Task: estimate the MS2 result for the Al-Sc-In compound AlSc₂In (space group Pmmm).
Answer: volume 20.6 Å³/atom

Task: estimate the HSE06 result for In₄GaP₄Sb (space group Imm2) (under 6 GPa) (remark: without LO-TO splitting).
Answer: top optical phonon 366 cm-1

Task: estimate the BEEF-vdW result for RuBr3 (space group C2/m).
Answer: largest spin moment on one atom 0.771 μB
As measured, RuBr3 (BiI3-type honeycomb, R-3) has an ordered moment of 0.74 μB (for Ru, 3 K, neutron powder diffraction).

Task: estimate the GGA-PBEsol result for NaBiSTe (space group R3m).
Answer: mean electron mass 0.16 m_e